tetragonal silicon disulfide (#122); WC; volume 21.7 Å³ per atom [measured: volume 21.34 Å³/atom (diffraction)]
B1 hafnium nitride; DFT (PBEsol); volume 11.4 Å³ per atom [measured: volume 11.53 Å³/atom (diffraction)]
orthorhombic Mo2FeCoIr4 (#47), superlattice, 2/2 stacking; DFT (PBEsol); volume 13.3 Å³ per atom
hexagonal HfGa2 (#191); SevenNet-0 (machine-learned potential) (remark: doubtful: it relaxed to a cell whose proportions differ from the given one's by over 8%); volume 17.7 Å³ per atom [measured: HfGa2 (I41/amd): volume 17.36 Å³/atom (diffraction)]
TiTaMoCo (Imm2); EAM (force field) (remark: doubtful: it relaxed to a cell whose proportions differ from the given one's by over 8%); volume 15.7 Å³ per atom
orthorhombic ZrHf2Se (#63); DFT (r2SCAN); volume 20.2 Å³ per atom
monoclinic ordered Si0.5Ge0.5SSe (#12), superlattice, 1/1 stacking; PET-OMat-S+D3(BJ) (machine-learned potential); volume 26.2 Å³ per atom
monoclinic GeSeS (#7), superlattice, 1/1 stacking; HSE06+D3; volume 27.8 Å³ per atom